Computed values

Calculations on BeB12C2 in R-3m with PET-OMAD-S (machine-learned potential) yield a volume of 7.4 Å³/atom. With PBEsol, we obtain for InAu3 in Fm-3m a volume of 18.0 Å³/atom. Measurements on InAu3 (Pmmn) find a volume of 17.98 Å³/atom (diffraction). With rVV10, we obtain for VCl2 in C2/m a volume of 21.1 Å³/atom. Calculations on CuAu-I-type GaSb0.5As0.5 (4 GPa) with rSCAN yield a volume of 24.4 Å³/atom.